Calculations on tetragonal Si3GeSn2 (I-4m2) with DFT-PBEsol yield a single-crystal elastic constant C33 of 109.0 GPa, a single-crystal elastic constant C44 of 52.13 GPa, a νH of 0.237, an estimated Vickers hardness (empirical correlation) of 6.426 GPa, a longitudinal sound speed in the polycrystalline material of 5.314 km/s and a speed of sound (shear waves, polycrystal) of 3.120 km/s.

With AM05, we obtain for Mg3Y6AlIn2 (Immm) (remark: doubtful: it includes the strain energy of another functional's geometry) a heat of formation of -0.35 eV per atom.

Calculations on PtAlSi (F-43m) with PET-MAD-S 1.6 (machine-learned potential) yield a Voigt–Reuss–Hill shear modulus of 45.47 GPa, a VRH Young's modulus of 124.2 GPa, a single-crystal elastic constant C11 of 192.8 GPa, a single-crystal elastic constant C12 of 134.2 GPa, a single-crystal elastic constant C44 of 61.03 GPa and a νH of 0.365.

Calculations on BaMg2Zn2 (I4/mmm) with hybrid DFT (HSE06) yield a calculated energy gap of 0.00 eV.

With PET-MAD-S 1.6 (machine-learned potential), we obtain for Ti3RuAl2N2 (P3m1) (remark: without LO-TO splitting) a highest optical phonon frequency at Γ of 596 cm⁻¹.

Calculations on Sc2LiCuO4 (R-3m) (1 + 1 superlattice) with DFT-PBEsol yield a cell volume per atom of 12.5 Å³/atom.

With EAM (force field), we obtain for cubic CuAu3 (Pm-3m) (-4.5% strain applied along the [111] axis) (remark: without LO-TO splitting) a highest optical phonon frequency at Γ of 193 cm⁻¹.

Calculations on β′-molybdenum trioxide (P21/c) (+2% (001) biaxial strain, out-of-plane dimension fixed) with hybrid DFT (HSE06) yield a calculated lowest direct band-gap energy E_dir of 2.310 eV. When MoO3 (orthorhombic alpha-MoO3, Pnma) is measured, the smallest direct gap is 3.2 eV (nanostructure, diffuse reflectance spectroscopy).